NaTl<sub>3</sub>Br<sub>4</sub> (No. 65), +1% [010] uniaxial strain by PBEsol => cell volume per atom 33.5 Å^3/atom
BaBiAsO<sub>6</sub> (No. 149) by MACE-MPA-0 (machine-learned potential) => formation energy per atom -1.70 eV per atom
B<sub>4</sub>PAsSb<sub>2</sub> (No. 160) by GW (G₀W₀@HSE06) => calculated minimum direct band gap 2.152 eV
CaPtPb<sub>2</sub>O<sub>6</sub> (No. 65) by r2SCAN+SOC (remark: doubtful) => density of states N(E) averaged over approximately E<sub>F</sub> ± 0.2 eV 0.165 states/eV per atom
K<sub>2</sub>GeBr<sub>4</sub> (No. 12), +0.5% (001) biaxial strain by B3PW91 => calculated minimum direct band gap 3.784 eV
TlGaPBi (No. 9) by r²SCAN => average Tl-site bond length (2 nearest neighbors) 2.662 Å
Ta2TiAl9 (Fmmm) by MACE-MPA-0 (machine-learned potential) => G<sub>VRH</sub> 106.3 GPa, VRH-averaged elastic modulus E 258.5 GPa, ν (Hill average) 0.216, polycrystalline longitudinal elastic wave velocity v<sub>l</sub> 7.065 km/s, polycrystalline transverse sound velocity 4.252 km/s, Debye temperature Θ<sub>D</sub> from the average sound velocity 563.2 K
LaHfTaO<sub>6</sub> (No. 102) by HSE06 => calculated minimum direct band gap 4.926 eV
zircon-type LuPO4 (I41/amd), at 4 GPa by HSE06 => calculated E<sub>gap</sub> 8.23 eV; vs observed: LuPO4 (I41/amd) at ambient pressure: optical gap = 8.6 eV (host exciton creation energy)
Ba2HgAuAs2 (P-6m2) by r²SCAN => density of states N(E) averaged over approximately E<sub>F</sub> ± 0.2 eV 0.649 states/eV per atom
diindium pentatelluride (No. 87) by MVS => hole effective mass m<sub>h</sub>* harmonically averaged over directions 0.556 m0
NaCd<sub>2</sub>ScSe<sub>3</sub>S (No. 8) by r²SCAN (remark: without LO-TO splitting) => ω<sub>max</sub>(Γ) 343 cm⁻¹
BeCuGaS<sub>3</sub> (No. 8) by r²SCAN => formation energy per atom -0.87 eV per atom
Ti<sub>3</sub>Pt<sub>3</sub>Ge<sub>2</sub>Pb (No. 119) by PBEsol => hole effective mass m<sub>h</sub>* harmonically averaged over directions 0.621 m0, G<sub>VRH</sub> 57.56 GPa, VRH-averaged elastic modulus E 153.7 GPa, stiffness matrix element C11 243.0 GPa, stiffness matrix element C12 95.66 GPa
Ti2PdAl3 (R-3m) by PBEsol+SOC => density of states N(E) averaged over approximately E<sub>F</sub> ± 0.2 eV 0.894 states/eV per atom, largest local magnetic moment (spin contribution) 0.555 μB, maximum on-site orbital magnetic moment (absolute value) 0.004 μB
NbW<sub>3</sub>Al<sub>4</sub> (No. 6) by r²SCAN => density ρ 9.996 g cm⁻³, average nearest-neighbor distance 2.698 Å, a-axis lattice constant 4.997 Å, lattice parameter b 4.514 Å, cell length c 5.567 Å, conventional-cell β 95.62 degrees
Si<sub>3</sub>C (No. 186) by GFN1-xTB (tight binding) => calculated E<sub>gap</sub> 0.00 eV
LuNi<sub>4</sub>Ga (No. 216) by r²SCAN => ρ(300 K) 33.6 uOhm cm
niobium dioxide fluoride (No. 74) by PBEsol => calculated E<sub>gap</sub> 1.92 eV; vs observed: NbO2F (alloy, Pm-3m): band gap = 3.2 eV
Mn2Co3RuSn2 (Fmmm) by r²SCAN => net magnetic moment μ 1.20 Bohr magnetons per atom
Lu2Al2GaN5 (R-3m), -3.6% uniaxial strain along [1-100] by PBEsol (remark: without LO-TO splitting) => ω<sub>max</sub>(Γ) 727 cm⁻¹
CsCu<sub>3</sub>Se<sub>2</sub> (No. 164) by PET-MAD-S 1.6+D3(BJ) (machine-learned potential) => G<sub>VRH</sub> 6.63 GPa, VRH-averaged elastic modulus E 17.79 GPa, stiffness matrix element C11 34.59 GPa, stiffness matrix element C12 12.05 GPa, stiffness matrix element C13 16.18 GPa, stiffness matrix element C33 18.25 GPa
Rb<sub>2</sub>KInI<sub>4</sub> (No. 10) by SCAN (remark: doubtful) => hole effective mass m<sub>h</sub>* harmonically averaged over directions 1.613 m0
ZnMoN2 (P63mc) by PBEsol => formation energy per atom -0.44 eV per atom